Simulation summary

Formula & Space group & Case & Method & Remark & Result & experiment \\
\hline
HgCdSeTe & P3m1 & - & Stillinger-Weber (force field) & - & V/N 31 Å3/atom & - \\
gahnite (zinc aluminate) & - & -1.6% biaxial strain in the (001) plane & HSE06@PBE & - & theoretical band gap 5.8 eV & - \\
Ta$_2$ZrC$_3$ & C2/c & - & DFT (PBE) & - & V/N 12 Å3/atom & - \\
alpha-quartz SiO2 & P3221 & - & r2SCAN+D3(BJ) & - & total-energy difference E − E_P6322 -28.06 meV per atom & - \\
Al$_8$C$_3$Sn$_3$ & C2/m & - & DFT (PBE) & - & V/N 18 Å3/atom & - \\
BiPbMnBa & Imm2 & +3.6% uniaxial strain along [001] & PET-OMat-S (machine-learned potential) & doubtful: it relaxed to a cell whose proportions differ from the given one's by over 8% & elastic strain energy 1.923 meV per atom; stress along the uniaxial loading direction (positive for tension) 0.588 GPa & - \\
trigonal elemental selenium & P3$_2$21 & -3.6% biaxial strain in the (0001) plane & MACE-MPA-0+D3(BJ) (machine-learned potential) & doubtful: it relaxed to a cell whose proportions differ from the given one's by over 8% & V/N 27 Å3/atom & unstrained Se (P3121): volume 27.26 Å³/atom (diffraction) \\
SnHfSi2O8 & Imm2 & - & MACE-MPA-0 (machine-learned potential) & - & frequency of the lowest Γ-point optical mode (negative values denote imaginary frequencies) -143.9 cm^-1 & - \\
PdCo$_2$ & P-3m1 & +0.75% uniaxial strain along [0001] & DFT (PBEsol) & - & magnetic moment per atom 1.3 μB/atom & - \\
AgKTe & P4/nmm & - & DFT (PBE) & - & harmonic average of the effective mass of holes over crystal directions 0.325 mₑ; G$_{Hill}$ 10.80 GPa; VRH-averaged elastic modulus E 27.93 GPa; elastic modulus C$_{11}$ 43.98 GPa; elastic modulus C$_{12}$ 7.67 GPa & - \\
HgCdSSe & R3m & +2.4% uniaxial strain along [0001] & DFT (PBEsol) & without LO-TO splitting & highest phonon wavenumber at q = 0 (without LO–TO splitting) 249 cm^-1 & - \\
ordered SnS$_{0.5}$Se$_{1.5}$ & - & two-dimensional structure & HSE06@PBE & - & theoretical band gap 1.5 eV & - \\
HfSi$_2$C$_2$Sn & P3m1 & - & MACE-MPA-0 (machine-learned potential) & - & E$_f$ 0.4 eV per atom & - \\
SnTaS$_2$Se$_2$ & P3m1 & - & vdW-DF2 & - & density of states within about 0.2 eV of the Fermi energy 0.517 states/eV per atom & - \\
Pb$_2$CdMgO$_4$ & Pm & - & DFT (PBE) & - & effective mass of electrons 0.60 mₑ & - \\
VZrN$_2$ & P-3m1 & - & DFT (PBE) & doubtful & V/N 11 Å3/atom & - \\
wurtzite cadmium monosulfide & P6$_3$mc & at 2 GPa & rev-vdW-DF2 & - & theoretical lowest direct bandgap 1.008 eV & CdS (wurtzite, P63mc) at ambient pressure: band gap 2.42 eV (at Γ) \\
Rb2O6IBr & R3m & +1.5% biaxial strain in the (10-10) plane, other dimensions held & DFT (r2SCAN) & - & mean nearest-neighbour distance 2.006 angstrom; d$_{min}$(I–first shell) 1.809 angstrom; maximum first-shell bond length around iodine 1.809 angstrom & - \\
HfLi$_8$O$_6$ & R-3 & -1% biaxial strain in the (0001) plane & GLLB-SC & - & harmonic average of the effective mass of holes over crystal directions 1.825 mₑ & - \\
wurtzite indium mononitride & - & - & PW91 & - & G$_{Hill}$ 52.59 GPa; VRH-averaged elastic modulus E 138.0 GPa; elastic modulus C$_{11}$ 199.9 GPa; elastic modulus C$_{12}$ 94.36 GPa; elastic modulus C$_{13}$ 76.65 GPa; elastic modulus C$_{33}$ 206.6 GPa & C12 104 GPa (wurtzite, 300 K); InN (P63mc): C11 225 GPa (film, grazing-incidence inelastic x-ray scattering), C13 108 GPa (film, grazing-incidence inelastic x-ray scattering), C33 265 GPa (film, grazing-incidence inelastic x-ray scattering) \\
NbMoSSe3 & P3m1 & - & GFN1-xTB (tight binding) & doubtful: it relaxed to a cell whose proportions differ from the given one's by over 8%; without LO-TO splitting & highest phonon wavenumber at q = 0 (without LO–TO splitting) 350 cm^-1 & - \\
SnGeSSe3 & Pm & +1.6% biaxial strain in the (001) plane & PET-MAD-S 1.6+D3(BJ) (machine-learned potential) & - & elastic strain energy 5.307 meV per atom; average in-plane stress (tensile positive) 2.181 GPa & - \\
GaIn$_5$Te$_6$ & - & two-dimensional structure & DFT (r2SCAN) & - & mean nearest-neighbour distance 2.764 angstrom; vertical distance between the top and bottom atoms 5.633 angstrom; unit-cell parameter a 4.290 angstrom; cell length b 22.32 angstrom; Te-site bond length averaged over the 3 nearest neighbours 2.826 angstrom & - \\
barium triselenide & P-42$_1$m & -1.5% uniaxial strain along [100] & PET-OMat-S (machine-learned potential) & - & V/N 30 Å3/atom & unstrained BaSe3 (P-421m): volume 28.15 Å³/atom (diffraction) \\
ordered Si$_{0.5}$Sn$_{0.5}$ & C2/c & -0.5% biaxial strain in the (001) plane & GFN1-xTB (tight binding) & without LO-TO splitting & highest phonon wavenumber at q = 0 (without LO–TO splitting) 521 cm^-1 & - \\
Ge3Si5 & Amm2 & - & HSE06@PBE & - & theoretical lowest direct bandgap 1.120 eV & - \\
rock-salt MgS & Fm-3m & at 2.5 GPa & PBEsol+D3(BJ)-ATM & without LO-TO splitting & highest phonon wavenumber at q = 0 (without LO–TO splitting) 284 cm^-1 & MgS (Fm-3m) at ambient pressure: highest zone-centre phonon 240 cm⁻¹ (infrared spectroscopy) \\
Al$_2$InLuO$_6$ & Cm & - & DFT (PBEsol) & - & Lu-site bond length averaged over the 6 nearest neighbours 2.189 angstrom & - \\
ordered SnS$_{0.5}$Se$_{0.5}$ & Amm2 & - & rev-vdW-DF2 & doubtful & harmonic average of the effective mass of holes over crystal directions 0.121 mₑ & - \\
Mg2SiO4 & I4/mmm & at 5 GPa & PET-OMAD-S (machine-learned potential) & - & V/N 9 Å3/atom & Mg2SiO4 (Pnma) at ambient pressure: volume 10.31 Å³/atom (77 K, diffraction) \\
ordered W$_{0.5}$Mo$_{0.5}$ & Cmme & - & vdW-DF-cx & - & density of states within about 0.2 eV of the Fermi energy 0.555 states/eV per atom; ⟨v$_F$⟩ 7.373 10⁵ m/s & - \\
PdNi$_3$ & C2/m & - & DFT (PBEsol) & - & Ni-site bond length averaged over the 12 nearest neighbours 2.531 angstrom & - \\